Task: estimate the LDA result for Bi substituting for Pd in K2PdCl4 in P4/mmm (1 in 4).
Answer: computed widest gap near the Fermi level 1.401 eV and computed gap between filled and empty levels 0.000 eV
Experimentally, undoped K2PdCl4 (P4/mmm) has an optical gap of 1.83 eV (single crystal, 8 K, optical absorption).

Q: What does HSE06 give for hexagonal WMoSe4 in P-6m2, hexagonal (biaxially strained by +2.4% in the (0001) plane)?
A: The computed widest gap near the Fermi level is 1.305 eV and the computed gap between filled and empty levels is 1.305 eV.
In experiments on Mo0.5W0.5Se2 (monolayer, P63/mmc), the optical gap is 1.65 eV (monolayer, 12 K, photoluminescence).

Task: estimate the LDA result for neutral antisite tungsten on the selenium sublattice in trigonal W2S3Se in P3m1, trigonal (24-site supercell) (remark: doubtful: the moment doesn't fit the electron count, so bands are partly filled on this k-mesh).
Answer: computed widest gap near the Fermi level 0.247 eV and computed gap between filled and empty levels 0.000 eV

Q: What does HSE06@PBE give for neutral oxygen in an interstitial position in cubic Sn3SiC4 in P-43m, cubic (32-site supercell)?
A: The computed widest gap near the Fermi level is 1.928 eV and the computed gap between filled and empty levels is 1.928 eV.

Task: estimate the PBE+D3 result for theta-Al2O3.
Answer: computed widest gap near the Fermi level 4.378 eV and computed gap between filled and empty levels 4.378 eV
As measured, Al2O3 (C2/m) has a band gap of 7.4 eV (θ).

Q: What does PBE give for bismuth substituting for magnesium in orthorhombic MgAl2HfO6 in Imm2, orthorhombic (on 1 of 4 sublattice sites)?
A: The computed widest gap near the Fermi level is 2.800 eV and the computed gap between filled and empty levels is 0.359 eV.

Task: estimate the PBE+D3(BJ) result for trigonal WMoSSe3 in P3m1, trigonal.
Answer: computed widest gap near the Fermi level 0.714 eV and computed gap between filled and empty levels 0.714 eV

Q: What does PBE+D3 give for As substituting for S in Al4Se3S in P3m1 (25% As)?
A: The computed widest gap near the Fermi level is 0.736 eV and the computed gap between filled and empty levels is 0.000 eV.